mBJ gives monoclinic Y2HfGeO7 in Cm (uniaxial strain ∥ [010]: +0.8%) a computed band gap of 6.65 eV.
GGA-PBEsol gives tetragonal MgGeSi2N4 in I-4 (P = 8 GPa) (remark: doubtful: the gap is so narrow that the bands may be crossed or inverted) a computed band gap of 0.03 eV.
LDA gives Ni4AgCuSn2 in P4/mmm (+2.25% shear strain between [100] and [001]) a computed band gap of 0.00 eV.
GGA-PBE gives YSc4N5 in Immm (+4.5% shear strain between [100] and [010]) a computed band gap of 0.00 eV.
HSE gives Nb2O5 in Pbam (+1% uniaxial strain along [010], other dimensions held) a computed band gap of 3.99 eV. Experiment gives unstrained Nb2O5 (U3O8 type) a band gap of 3.3 eV.
HSE06@PBE gives tetragonal GeSiO4 in I-4m2 (using the SnSiO4 cell parameters) a computed band gap of 3.46 eV.
LAK predicts that monoclinic W4S5Se3 in Cm (Cm chemical order, 55% hetero-pairs) has a computed band gap of 1.11 eV.
GW (G₀W₀@PBE) predicts that LiI in Fm-3m has a computed band gap of 6.11 eV. Measurements on LiI (Fm-3m) find a band gap of 6.1 eV (rock salt, mostly low-temperature values).
r²SCAN predicts that L21 Ru2FeSi has a computed band gap of 0.00 eV.
HSE06@PBE gives trigonal GaAl2Sb3 in P3m1 a computed band gap of 0.95 eV.
HSE06@PBE gives hexagonal BN in P-6m2 a computed band gap of 5.68 eV. As measured, it has an optical gap of 6.04 eV (deep-UV cryogenic micro-photoluminescence of the exciton).
GW (G₀W₀@PBEsol) gives monoclinic WMoS2Te2 in Cm a computed band gap of 1.15 eV.